Simulation summary

VAsBr (P3m1, No. 156); PBE+D3(BJ); formation enthalpy: -0.35 eV/atom
D019 MgCd3; DFT (PBEsol); formation enthalpy: -0.08 eV/atom [experiment: formation enthalpy -20.8 kJ/mol for MgCd3 (298 K)]
caesium hexafluorogermanate (Cs2GeF6) (Fm-3m, No. 225); PET-MAD-S 1.6 (machine-learned potential); formation enthalpy: -3.04 eV/atom
Ga3Al2Sb5 (I-4m2); PBE+D3(BJ) (remark: doubtful: it includes the strain energy of another functional's geometry); formation enthalpy: -0.10 eV/atom
MoReS2Te2 (Cm, No. 8); vdW-DF-cx (remark: doubtful: it includes the strain energy of another functional's geometry); formation enthalpy: -0.32 eV/atom
Co5Pt (P2/m, No. 10); PET-OMat-S (machine-learned potential); formation enthalpy: -0.01 eV/atom
GeSb2STe3 (R3m, No. 160); DFT (LDA); formation enthalpy: -0.14 eV/atom
zirconium(IV) telluride (ZrTe2) (P-3m1, No. 164); PBE+D3(BJ); formation enthalpy: -0.89 eV/atom [experiment: formation enthalpy -294.1 kJ/mol (powder, 298.15 K, fluorine combustion calorimetry)]
TiTaCo8Cu2 (R3m); MACE-MPA-0 (machine-learned potential); formation enthalpy: -0.08 eV/atom
orthorhombic tridymite (silicon(IV) oxide) (C222_1, No. 20); DFT (PBEsol) (remark: doubtful: it includes the strain energy of another functional's geometry); formation enthalpy: -2.88 eV/atom [experiment: SiO2 (phase not stated): formation enthalpy -910.7 kJ/mol (298 K)]
Hf3TiCN3 (P4mm, No. 99); PET-OMAD-S (machine-learned potential); formation enthalpy: -1.72 eV/atom
ScAlN2 (P3m1); WC (remark: doubtful: it includes the strain energy of another functional's geometry); formation enthalpy: -1.75 eV/atom
Sr2HfZrO6 (C2/m, No. 12); DFT (r2SCAN) (remark: doubtful: it includes the strain energy of another functional's geometry); formation enthalpy: -3.69 eV/atom
aurous chloride (AuCl) (I4_1/amd, No. 141); SevenNet-0 (machine-learned potential); formation enthalpy: -0.28 eV/atom [experiment: formation enthalpy -35.2 kJ/mol (298 K)]
V2NbTe6 (C2/m); DFT (PBEsol); formation enthalpy: -0.40 eV/atom
B1 aluminium arsenide; rVV10 (remark: doubtful: it includes the strain energy of another functional's geometry); formation enthalpy: -0.14 eV/atom [experiment: AlAs (F-43m): formation enthalpy -120 kJ/mol]
Al3InN2P2 (R3m, No. 160); DFT (LDA); formation enthalpy: -0.58 eV/atom
In5GaTe3Se3 (Cm, No. 8), free-standing 2D crystal, 1 monolayer; PBE+D3(BJ); formation enthalpy: -0.30 eV/atom
Si2Ge (Pm, No. 6); PET-MAD-S 1.6 (machine-learned potential); formation enthalpy: 0.39 eV/atom
niobium(IV) selenide (NbSe2) (P6_3/mmc, No. 194), free-standing 2D crystal, 1 monolayer; PBE+D3(BJ); formation enthalpy: -0.73 eV/atom
TiSnSe4 (C2/m); DFT (LDA); formation enthalpy: -0.72 eV/atom
KAg2SbTe4 (I-42m); RPBE (remark: doubtful: it includes the strain energy of another functional's geometry); formation enthalpy: -0.19 eV/atom
Bi2Sb2S3TeSe2 (Pm); PBE+D3(BJ); formation enthalpy: -0.30 eV/atom
Al4P3As (R3m); DFT (PBE); formation enthalpy: -0.59 eV/atom
ZrTiN2O (Cc); DFT (PBEsol) (remark: doubtful: it includes the strain energy of another functional's geometry); formation enthalpy: -2.14 eV/atom
BaSi2 (I41/amd); PET-MAD-S 1.6 (machine-learned potential); formation enthalpy: -0.40 eV/atom [experiment: BaSi2 (Pnma): formation enthalpy -140 kJ/mol (powder, Knudsen effusion vapour pressures)]
GeSiO4 (Cc, No. 9); DFT (PBE); formation enthalpy: -2.20 eV/atom
ZrTiSe4 (P2/m, No. 10); MACE-MPA-0 (machine-learned potential) (remark: doubtful: it includes the strain energy of another functional's geometry); formation enthalpy: -1.18 eV/atom
BaSrCa2Nb4O12 (I4mm, No. 107); SevenNet-l3i5 (machine-learned potential); formation enthalpy: -2.71 eV/atom
HfSi2N4 (Pm, No. 6); DFT (PBE) (remark: doubtful); formation enthalpy: -1.09 eV/atom
orthorhombic barium dichloride (Pnma, No. 62); DFT (PBEsol); formation enthalpy: -2.63 eV/atom [experiment: formation enthalpy -859.8 kJ/mol, or -2.97 eV/atom (C23, 298 K)]
In3Ga2P3As2 (Imm2, No. 44); SevenNet-0 (machine-learned potential); formation enthalpy: -0.27 eV/atom